First-principles data

| formula | symmetry | case | lab value | functional | remark | result |
|---|---|---|---|---|---|---|
| theta-Al2O3 (100) | - | 17.4 Å thick layer | Al2O3 (phase not stated): mean surface energy 0.905 J/m² (polycrystal) | r²SCAN+D3(BJ)-ATM | - | E_surf 1.0 J/m² |
| CdO (110) | F-43m | 9.1 Å thick layer | CdO (Fm-3m): mean surface energy 0.5 J/m² (rough surface enthalpy from heat of dissolution of powder, heat of solution calorimetry) | optB88-vdW | - | E_surf 0.9 J/m² |
| Sb2Se2Te | - | neutral Se on the Te site in a sheet, cell size N_atoms = 35 | - | DFT (LDA) | doubtful | IP 5.2 eV |
| ordered Sc0.5Al0.5N (11-20) | R-3m | 7.6 Å thick layer | - | SCAN | doubtful: it includes the strain energy of another functional's geometry | E_surf 3.0 J/m² |
| Ni2KSe2 | I4/mmm | - | volume 20.49 Å³/atom (diffraction) | SevenNet-l3i5 (machine-learned potential) | - | average volume per atom 20 Å3/atom |
| Hf5Zr | P-6m2 | (11-20) surface, 4.7 Å film | - | DFT (PBEsol) | - | work function Φ 3.4 eV |
| alpha-Sn | - | neutral monovacancy, cell size N_atoms = 32 | - | DFT (PBEsol) | - | average DOS within approximately ±0.4 eV of the Fermi level 0.350 states/eV per atom |
| ZnMnCl4 | C2/m | 2D slab, layer count 2 | - | rVV10 | - | IP 6.4 eV |
| NbZr2Hf2N5 | R3m | neutral N vacancy defect (next to 3 Hf and 3 Nb), cell size N_atoms = 40 | - | DFT (PBE) | - | average outward breathing displacement of the defect's nearest neighbours 0.003 Å; maximum host-atom displacement Δr_max 0.039 Å |
| 4H-SiC (10-10) | - | H-passivated thin film, t = 8.0 Å | - | DFT (PBE) | - | IP 5.0 eV |
| CoFe3B2 | Fmm2 | - | - | PET-OMat-S (machine-learned potential) | - | G_VRH 124.0 GPa; isotropic Young's modulus in the Voigt–Reuss–Hill (VRH) scheme 316.1 GPa |
| HCdOCl | P6_3mc | - | - | HSE06@PBE | - | calculated E_g 3.9 eV |
| AgCo (11-20) | R-3m | 6.8 Å thick layer | - | EAM (force field) | - | E_surf 1.3 J/m² |
| LiNa2F3 | P-3m1 | substitutional Mg on the Li site, 1 out of 4 | - | DFT (LDA) | doubtful: it includes the strain energy of another functional's geometry | substitutional energy 1.8 eV |
| Fe6RuOsC8 | R3 | - | - | DFT (PBE) | doubtful: it includes the strain energy of another functional's geometry | formation energy per atom 0.6 eV atom⁻¹ |
| fluorite CdF2 | Fm-3m | (110) surface, 5.8 Å film | CdF2 (fluorite, Fm-3m): electron affinity 4 eV (single crystal, photoemission yield) | DFT (PBE) | - | electron affinity 4.5 eV |
| SiGeO4 | P63mc | - | - | DFT (PBEsol) | - | average volume per atom 19 Å3/atom |
| NiCoFe (100) | I4mm | 6.1 Å thick layer | - | DFT (r2SCAN) | doubtful: it includes the strain energy of another functional's geometry | E_surf 2.5 J/m² |
| FeCoSi4 | C2/m | (001) surface, 12.9 Å film | - | DFT (PBE) | doubtful | work function Φ 4.5 eV |
| chalcopyrite SnMgAs2 | I-42d | - | - | HSE06@PBE | - | calculated E_g 1.0 eV |
| Ni2BaAsP | I4mm | - | - | DFT (PBEsol) | - | calculated E_g 0.0 eV |
| cubic ZrBaO3 | - | - | shear modulus 97.2 GPa (polycrystal, 96% dense, 298 K), Young's modulus 243 GPa, Poisson's ratio 0.237 (polycrystal, 96% dense, 298 K) | rigid-ion Morse (force field) | - | G_VRH 104.3 GPa; isotropic Young's modulus in the Voigt–Reuss–Hill (VRH) scheme 262.3 GPa; elastic stiffness c11 375.9 GPa; elastic stiffness c12 82.81 GPa; elastic stiffness c44 82.80 GPa; ν_H 0.258 |
| AuHf2 (110) | I4/mmm | 6.8 Å thick layer | - | DFT (PBE) | - | average DOS within approximately ±0.2 eV of the Fermi level 1.502 states/eV per atom |
| B2 HgMn | - | neutral Mn vacancy defect, cell size N_atoms = 32 | - | DFT (r2SCAN) | - | average DOS within approximately ±0.4 eV of the Fermi level 0.475 states/eV per atom; spin polarization near E_F -2.32 %; M_tot per cell 4.312 μ_B; maximum local spin moment 4.295 μ_B |
| phenacite-type Ge3N4 (0001) | - | 4.7 Å thick layer | - | PBE+D3 | doubtful: it includes the strain energy of another functional's geometry | E_surf 2.1 J/m² |
| ScSbSe2Te | R3m | 2D slab, 1 layer thick | - | PBE+D3(BJ) | doubtful | IP 5.6 eV |
| ZrO2 | - | film with its surfaces parallel to the (100) planes, roughly 8 angstroms thick | - | SCAN | - | electron affinity 3.7 eV |
| ordered AlP0.25As0.75 | Amm2 | substitutional Sn on the As site (site 2 of 2), 1 out of 12 | - | DFT (PBEsol) | - | a-axis lattice constant 3.997 Å; unit-cell parameter b 7.948 Å; length of lattice vector c 11.43 Å; ⟨d⟩ from the doped site to its 4 NNs 2.611 Å; change in average atomic volume 1.671 % |
| MoTaS4 | P-6m2 | neutral S vacancy defect (next to 3 Ta), 24-atom simulation cell, with respect to the elemental phases | - | r²SCAN+rVV10 | doubtful: it includes the strain energy of another functional's geometry | E_form 3.0 eV |
| InAl3O6 | R3 | Zn substituting for In, 1 in 4 | - | PET-OMat-S+D3(BJ) (machine-learned potential) | - | substitutional energy 1.1 eV |
| ordered Ga0.8Al0.2Sb | Cm | substitutional P on the Sb site (site 1 of 5), 1 out of 15 | - | DFT (r2SCAN) | - | a-axis lattice constant 14.28 Å; unit-cell parameter b 4.317 Å; length of lattice vector c 10.55 Å; ⟨d⟩ from the doped site to its 4 NNs 2.427 Å; change in average atomic volume -2.352 % |
| SnSb | - | film with its surfaces parallel to the (100) planes, thickness ≈ 15 Å, Ge substituted for the outermost Sn | - | DFT (PBEsol) | - | average nearest-neighbor distance 2.921 Å; separation of the outermost nuclei along the surface normal 11.73 Å; shortest interatomic distance between a substituted site and the remainder of the film 2.829 Å |